## monoclinic wolframite ScNbO4, substitutional In impurity at the Sc site (In_Sc), site fraction 1/4
AM05 results
calculated largest Eg near the Fermi energy: 3.501 eV
calculated highest occupied to lowest unoccupied eigenvalue gap: 3.501 eV
measured: undoped ScNbO4 (monoclinic wolframite-type, P2/c): band gap = 4.8 eV (powder, UV-vis diffuse reflectance)

## MnCo2 (001) in Cmcm, thickness t = 9.7 Å
DFT-LDA results
magnetization M: 0.23 μB per atom

## Ca2MgO3 in P-3m1, substitutional Cu impurity at the Mg site (Cu_Mg), site fraction 1/4
HSE results
remark: doubtful
calculated largest Eg near the Fermi energy: 2.680 eV

## LaAu2Zn2 in I4/mmm, (100) surface, 6.1 Å film
r²SCAN results
D(E) averaged from about 0.2 eV below to about 0.2 eV above EF: 0.628 states/eV per atom

## ordered Sn0.5Ge2.5C in P1, neutral Ge-on-C antisite (Ge_C) (next to 4 Ge), pure-element reservoirs, 32-atom supercell
r²SCAN results
ΔEf: -1.39 eV

## Ti4Ta2C5 in C2/m
HSE results
remark: doubtful: it includes the strain energy of another functional's geometry
E_form: -1.00 eV/atom

## Ca3Au9Sn2 (010) in C2/m, thickness t = 10.4 Å
r²SCAN results
surface energy per unit area: 0.88 J/m²

## SiSnBi in Cm
r²SCAN results
shear modulus (VRH average): 14.83 GPa
Hill-averaged Young's modulus: 37.31 GPa
Voigt-Reuss-Hill Poisson ratio ν_VRH: 0.258
longitudinal wave speed cL in a polycrystal: 2.476 km/s
transverse wave speed cT in a polycrystalline solid: 1.414 km/s
elastic Debye temperature θD: 156.8 K

## Sc2Ag2Cr3WO16 in P-4m2
HSE results
formation energy referenced to the I-4m2 phases of ScAgCr2O8 and ScAgW2O8: -21.46 meV per atom

## MgScAlO4 in Imma, neutral Sc-on-Al antisite, 28-atom cell, from the pure elements
vdW-DF-cx results
remark: doubtful: it includes the strain energy of another functional's geometry
ΔEf: -1.43 eV

## HfNi3Zn2 in P-3m1, (10-10) surface, 7.2 Å film
r²SCAN results
work function Φ: 3.97 eV

## Mo3Al8 (100) in C2/m, thickness t = 13.5 Å
GGA-PBEsol results
work function Φ: 4.13 eV